InGaAl₂O₆ (P1)
functional: mBJ
remark: doubtful
hole mass (harmonic mean over directions): 6.022 m_e

Cu$_2$HgZn intermetallic (Pmmm, No. 47), (110)-oriented surface, 4.3 Å film
functional: PBE
remark: doubtful: it includes the strain energy of another functional's geometry
surface energy: 0.65 J/m²

Sn$_3$SiGe$_4$ (P3m1, No. 156)
functional: PBE
remark: doubtful
density of states within about 0.4 eV of the Fermi level: 0.163 states/eV per atom

AlW$_2$Mo$_3$ intermetallic (Pm, No. 6)
functional: PBE
calculated band gap: 0.00 eV

demicheleite-(I) (BiSI), (010)-oriented surface, 8.4 Å film
functional: r2SCAN
ionization potential: 6.30 eV
observed: BiSI (Pnma): ionisation energy 6.1 eV (approximate; BiOI contamination observed on sample surface)

strontium silver arsenide SrAg$_4$As$_2$ (R-3m, No. 166), (10-11)-oriented surface, 7.9 Å film
functional: PBE
surface energy: 0.84 J/m²

LiAg$_3$ intermetallic (I4/mmm, No. 139)
functional: WC
density of states within about 0.2 eV of the Fermi level: 0.288 states/eV per atom
mean Fermi velocity: 10.77 10⁵ m/s

SnPb3I8 (P-3m1)
functional: PBE+D3(BJ)
elastic constant C44: 7.05 GPa
highest zone-centre vibration of the computed cell: 121.5 cm⁻¹
energy of mixing from PbI2 and SnI2 in the P-3m1 structure: 0.297 meV/atom
Poisson's ratio (Hill average): 0.283

Sb$_4$S$_3$Te$_3$ (C2/m, No. 12)
functional: PBE
remark: without LO-TO splitting
highest zone-center phonon frequency: 237 cm⁻¹

indium gallium antimonide InGa$_2$Sb$_3$ (Imm2, No. 44), (100)-oriented surface, 6.6 Å film
functional: HSE06
remark: doubtful: the step to a band edge, which was taken from another method's bands, may not hold here
electron affinity: 4.34 eV

Si$_3$C$_2$Ge (100) surface (Imm2, No. 44), 6.4 Å film
functional: PET-OMAD-S (machine-learned potential)
surface energy: 1.67 J/m²

CdCl2 (R-3m)
functional: LDA
volume: 22.8 Å³ per atom
observed: volume 24.94 Å³/atom (diffraction)

HfPtS$_2$Se$_2$ (Pm, No. 6), 2D slab, 1 layer
functional: LDA
remark: doubtful
electron affinity: 5.02 eV

tantalum silicide TaSi$_2$, thin film exposing the (0001) face, about 11 Å thick
functional: r2SCAN+SOC
calculated band gap: 0.00 eV

TaMnRuAl intermetallic (F-43m, No. 216)
functional: BLYP
remark: doubtful
density of states within about 0.4 eV of the Fermi level: 0.779 states/eV per atom
spin polarisation near the Fermi level: -54.99 %

Hg$_2$ZnS$_2$Se (11-20) surface (P3m1, No. 156), 6.2 Å film
functional: r2SCAN+D3(BJ)-ATM
remark: doubtful: it includes the strain energy of another functional's geometry
surface energy: 0.35 J/m²

Ti$_2$SiGe (Pmmm, No. 47), neutral vacant germanium site, 32-atom cell, from the pure elements
functional: PBE
remark: doubtful: it includes the strain energy of another functional's geometry
formation energy: 1.72 eV

palladium nickel silicide PdNiSi$_2$ (P2$_1$, No. 4), (100)-oriented surface, 4.5 Å film
functional: PBEsol
density of states within about 0.2 eV of the Fermi level: 0.408 states/eV per atom

GeSi$_3$C$_4$ (010) surface (Cm, No. 8), 4.3 Å film
functional: PET-OMat-S (machine-learned potential)
surface energy: 1.40 J/m²

Si$_4$CGe$_3$ (Pm, No. 6), neutral vacant silicon site (site 1 of 8), 32-atom cell, from the pure elements
functional: PW91
remark: doubtful: it includes the strain energy of another functional's geometry
formation energy: 1.40 eV

tantalum molybdenum sulfide TaMoS$_4$ (P-3m1, No. 164), sulfur-site phosphorus (site 1 of 4), 1 in 24
functional: PET-OMAD-S (machine-learned potential)
remark: doubtful: it includes the strain energy of another functional's geometry
substitution energy: 2.05 eV

Al$_5$InP$_3$As$_3$ (Pm, No. 6)
functional: PET-OMAD-S (machine-learned potential)
volume: 22.4 Å³ per atom

scandium oxide Sc$_2$O$_3$ (R3m, No. 160), (11-20)-oriented surface, 6.8 Å film
functional: PBEsol
ionization potential: 5.28 eV

2H beta-GaSe, 2D slab, 1 layer
functional: LAK
remark: doubtful: it includes the strain energy of another functional's geometry
formation energy: -0.68 eV per atom